Simulation summary

According to PBE, LuTaO4 (lutetium tantalum oxide) (P2/c) (+0.75% [100] uniaxial strain) (remark: doubtful: this method may have relaxed the cell to another structure than the given one) has an atomic volume of 12.6 Å^3/atom. When unstrained LuTaO4 (P2/c) is measured, the volume is 11.92 Å³/atom (diffraction).

According to PET-OMAD-S (machine-learned potential), LaRu4P12 (lanthanum ruthenium phosphide) (Im-3) (-2.4% biaxial strain in (111), no Poisson relaxation) has an E(ε) − E(0) of 22.42 meV/atom and a ⟨σ_∥⟩ (tension positive) of -10.38 GPa.

At the PBE level, intermetallic La2Fe2Zn3Sn (Cmcm) shows a net magnetization of 0.00 μB/atom.

According to GW (G₀W₀@PBE), zinc blende CdSe (F-43m) has a calculated minimum direct band gap of 1.159 eV. In the lab, CdSe (F-43m) shows a band gap of 1.7 eV (zincblende, 300 K).

According to PBE, CsCl-type PbLi (remark: without LO-TO splitting) has a top zone-centre optical mode of 243 cm⁻¹.

At the r2SCAN level, rock-salt ErSb (Fm-3m) (remark: without LO-TO splitting) shows a top zone-centre optical mode of 141 cm⁻¹.

According to SevenNet-l3i5 (machine-learned potential), Hf2TiSiO8 (I-4m2) has a formation energy per atom of -3.19 eV/atom.

According to PBE, CrPd2NiB2 (chromium palladium nickel boride) (C222) has a lattice parameter a of 5.256 Å, a cell parameter along the b axis of 8.657 Å and a c of 9.312 Å.

According to PET-OMat-S (machine-learned potential), L12 NiFe3 (biaxial ε_∥ = -3.6%, (111) plane) has an E(ε) − E(0) of 44.82 meV/atom and a ⟨σ_∥⟩ (tension positive) of -22.30 GPa.

According to PW91, Ge5Sn (R32) has a formation energy per atom of 0.31 eV/atom.

According to PBE, PtInTl (F-43m) has an atomic volume of 23.9 Å^3/atom.

At the PBEsol level, BiNaSeTe (P3m1) shows a m_e* of 0.28 m_e.

According to LDA, SnZrWTe6 (P3m1) (remark: doubtful: it includes the strain energy of another functional's geometry) has a formation energy per atom of -0.21 eV/atom.

At the PBEsol level, RuCoNiSi6 (ruthenium cobalt nickel silicide) (P3m1) shows a density of states N(E) averaged over approximately E_F ± 0.2 eV of 0.375 states/eV per atom.

According to PBEsol, TiVGe2Si2 (F222) has an atomic volume of 14.0 Å^3/atom.

At the GW (G₀W₀@LDA) level, GeSiO4 (Cmmm) (+4.5% shear strain between [010] and [100]) shows a calculated E_gap of 5.06 eV.